Task: estimate the vdW-DF-cx result for AuCuMg4Sr2 [Amm2] (periodic 1/1 multilayer).
Answer: D(E) averaged from about 0.4 eV below to about 0.4 eV above E_F 0.552 states/eV per atom

Q: What does r2SCAN+SOC give for PtZrSi2 [Cmcm]?
A: The D(E) averaged from about 0.4 eV below to about 0.4 eV above E_F is 0.231 states/eV per atom.

Q: What does SCAN give for Ag2PdCdY4 [P4/nmm] (periodic 2/2 multilayer)?
A: The D(E) averaged from about 0.4 eV below to about 0.4 eV above E_F is 0.615 states/eV per atom.

Q: What does r2SCAN+D3(BJ) give for In2SeSH2 [Pm] (periodic 2/2 multilayer)?
A: The reciprocal of the direction-averaged inverse hole effective mass is 2.498 m₀.

Q: What does PBEsol give for Ti3Ag [Pm-3n]?
A: The D(E) averaged from about 0.4 eV below to about 0.4 eV above E_F is 1.249 states/eV per atom.

Task: estimate the SevenNet-0 (machine-learned potential) result for CaFeRuNi3 [P6/mmm] (1 + 1 superlattice).
Answer: formation energy per atom 0.0 eV per atom

Task: estimate the HSE06 result for Bi2CuFe3Sb2Te4 [P1] (periodic 2/2 multilayer) (remark: not the ground state; doubtful: it includes the strain energy of another functional's geometry).
Answer: formation energy per atom 0.0 eV per atom

Task: estimate the TM result for zinc blende ZnS.
Answer: m_e* 0.18 m₀
Experiment gives ZnS (F-43m) an electron mass of 0.2 m_e (infrared cyclotron resonance in pulsed fields).

Task: estimate the TASK result for a sheet of Sb2S2Te (two layers, parallel, S over S).
Answer: theoretical lowest direct bandgap 1.633 eV

Q: What does r2SCAN+rVV10 give for PdNiCo4Zr4 [Pmmm] (periodic 1/1 multilayer) (remark: doubtful: it includes the strain energy of another functional's geometry)?
A: The formation energy per atom is -0.3 eV per atom.

Q: What does HSE06 give for Pb3Fe2Mn4Ge3 [Pmma] (periodic 2/2 multilayer) (remark: doubtful: it includes the strain energy of another functional's geometry)?
A: The formation energy per atom is 0.3 eV per atom.

Q: What does mBEEF give for KRbO2 [Aem2] (periodic 1/1 multilayer)?
A: The theoretical bandgap energy is 2.8 eV.

Task: estimate the LDA result for AlFe3 [Pm-3n].
Answer: D(E) averaged from about 0.4 eV below to about 0.4 eV above E_F 0.876 states/eV per atom, spin polarization near the Fermi level 10.75 % and largest atomic spin magnetic moment 1.924 μ_B
When AlFe3 (D03, Fm-3m) is measured, the ordered moment is 1.46 μB (for Fe, Fe1 site).

Task: estimate the r2SCAN result for Fe2MnSi [P4/mmm].
Answer: D(E) averaged from about 0.4 eV below to about 0.4 eV above E_F 0.482 states/eV per atom, spin polarization near the Fermi level -19.40 % and largest atomic spin magnetic moment 2.674 μ_B

Q: What does PBEsol+D3(BJ) give for Al2SbAs [Cmmm] (periodic 3/3 multilayer)?
A: The formation energy per atom is -0.1 eV per atom.

Q: What does rev-vdW-DF2 give for CuC2N3 [Cmcm]?
A: The m_e* is 0.38 m₀.